Compound & Space group & Case & Theory & Remark & Result & measured \\
\hline
CsAg2Bi & No. 166 & - & DFT-HSE06 & - & calculated bandgap 0.00 eV & - \\
Na2RuONCl5 & No. 31 & - & r²SCAN+rVV10 & - & ρ 2.72 g/cm³; cohesion energy 3.58 eV/atom & - \\
V2O5 (vanadia) & No. 33 & - & DFT-r2SCAN & - & minimum principal strain per unit electric field along the polar axis -1.8 pC/N; maximum thickness-shear electromechanical coupling coefficient k² 18.6 %; highest e31,f of a substrate-clamped film 0.66 C/m²; maximum energy harvesting figure of merit e31,f²/ε 1.3 GPa & - \\
AgGaSeS & Pmm2 & - & DFT-HSE06 & - & calculated bandgap 1.09 eV & AgGaSeS (alloy, I-42d): band gap 2.33 eV (nanostructure, UV-vis absorption edge extrapolation) \\
RbZn2Cl5 & P31m & - & DFT-r2SCAN & - & total magnetic moment per atom 0.00 μ_B/atom & - \\
CaPa2N4 & No. 10 & - & DFT-r2SCAN & - & ρ 7.45 g/cm³; decomposition energy (negative if stable) 206 meV/atom; cohesion energy 6.47 eV/atom & - \\
Hg9O & No. 166 & - & r²SCAN+rVV10 & - & integrated solar absorptance A_sol of an optically flat surface 36 %; plasmonic figure of merit −ε′/ε″ at 633 nm 0.31; 633 nm reflectivity 58 %; visible light transmittance of a film 10 nm thick 28 %; variation of reflectance R with polarisation at 633 nm 44 points; second-largest principal plasma energy ħω_p as a fraction of the largest 1 & - \\
Ba3Zr2O7 & No. 139 & - & DFT-HSE06 & - & calculated minimum vertical gap between the valence and conduction bands 4.86 eV & - \\
Na2PdO3 & No. 12 & - & DFT-r2SCAN & - & ε(0) 10.4 & - \\
CdZnGeSe4 & No. 82 & - & DFT-r2SCAN & - & r2SCAN electronic dielectric constant 7.09 & - \\
TbFeC2 & Amm2 & - & DFT-r2SCAN & 4f moments left out & largest local moment 1.81 Bohr magnetons; saturation magnetic polarisation Js 0.00 T; unsigned degree of spin polarisation at EF 0.0 %; energy of the lowest non-ferromagnetic order relative to the ferromagnetic state -34 meV per magnetic atom & - \\
MoO3 (molybdic oxide) & No. 9 & - & DD-r²SCANH with spin-orbit coupling & - & difference between the lowest direct and fundamental band gaps (E_dir − Eg) in DD-r2SCANH 0.08 eV & - \\
tetragonal lanthanum iron arsenide oxide & - & - & DFT-r2SCAN & - & largest local moment 2.91 Bohr magnetons; saturation magnetic polarisation Js 0.00 T; energy of the lowest non-ferromagnetic order relative to the ferromagnetic state -332 meV per magnetic atom & ordered moment 0.6 μB (for Fe, neutron powder diffraction) \\
Be2B3P7O24 & C222 & - & r²SCAN+rVV10 & - & wavenumber of the lowest optical phonon at the Γ point 90 cm⁻¹; max. Gamma-point phonon frequency (incl. LO/TO splitting) 1341 cm⁻¹ & - \\
Y2O2(CN2) (yttrium dioxymonocyanamide) & No. 164 & - & r²SCAN+D4 & - & V/N 13.8 Å^3/atom & - \\
TlBO3 & R-3c & temperature: 300 & Boltzmann equation in PET-MAD, on a structure that the potential relaxed and DFT didn't & - & average phonon thermal conductivity at 300 K from Boltzmann transport with an ML potential 6.21 W/mK; BTE-calculated κ_latt in the direction of easiest heat flow at 300 K (ML interatomic potential) 6.49 W/mK; κL along the lowest-κ direction at 300 K (MLIP, BTE) 6.06 W/mK; κL,max/κL,min at 300 K (MLIP, BTE) 1.07; average isotopically pure lattice thermal conductivity at 300 K (BTE, machine-learning potential) 6.24 W/mK; MLIP-predicted mean relative line width of the phonon modes at 300 K from the Peierls-Boltzmann equation 2.0 % & - \\
Li6BaZn2 & No. 164 & - & DFT-r2SCAN & - & V/N 22.6 Å^3/atom & - \\
HgPSeS2 & No. 2 & - & DFT-r2SCAN & - & electron band mass 0.42 m_e & - \\
LiAl7Si2N10 & No. 4 & - & DFT-r2SCAN & - & calculated bandgap 4.65 eV & - \\
Na3NiGaSi & No. 164 & - & r²SCAN+rVV10 & - & ρ 2.38 g/cm³; decomposition energy (negative if stable) 55 meV/atom; cohesion energy 2.86 eV/atom; electronic DOS g(EF) 0.35 per eV per atom & - \\
BiAuO2 & C2/m & - & DFT-HSE06 & - & calculated minimum vertical gap between the valence and conduction bands 2.36 eV & - \\
AcZrO2N & No. 62 & - & r²SCAN+rVV10 & - & ρ 8.31 g/cm³; cohesion energy 7.16 eV/atom & - \\
LiSnAsTe & No. 29 & - & DFT-r2SCAN & - & high-frequency dielectric constant ε∞ 8.52; wavenumber of the lowest optical phonon at the Γ point 35 cm⁻¹; max. Gamma-point phonon frequency (incl. LO/TO splitting) 340 cm⁻¹ & - \\
Ga3BO6 & No. 62 & - & DFT-r2SCAN & - & V/N 9.2 Å^3/atom & - \\
Y2TiSb3 & R-3m & - & DFT-PBE & - & total magnetic moment per atom 0.00 μ_B/atom & - \\
CaMgN & No. 166 & - & DFT-PBEsol & - & ρ(300 K) for 8 nm × 8 nm wire 36.0 μΩ·cm & - \\
MgAl3Te4I & No. 156 & - & r²SCAN+rVV10 & - & minimum directional electron effective mass 0.29 m_e; maximum directional electron effective mass 3.18 m_e; electron density-of-states effective mass 1.98 m_e; energy separation to the next conduction band at the CBM 0.11 eV; smallest splitting between the lowest and next conduction bands near the conduction band minimum 0.04 eV; absolute CBM offset between spin channels 0.00 eV & - \\
Li2TlLuO4 & No. 119 & - & DFT-r2SCAN & without LO-TO splitting & ω_max(Γ) 505 cm⁻¹ & - \\
V2ZnGa4 & No. 127 & - & r²SCAN+rVV10 & - & V/N 14.8 Å^3/atom & - \\
Ca2Pt3 & Immm & - & DFT-r2SCAN & - & ΔHf -1.01 eV/atom & - \\
CsKI2 & No. 225 & - & r²SCAN+rVV10 & - & ΔHf -1.71 eV/atom & - \\
NdRe4Si2 & No. 65 & - & DFT-r2SCAN & - & ρ 13.14 g/cm³; decomposition energy (negative if stable) 15 meV/atom; electronic DOS g(EF) 0.65 per eV per atom & - \\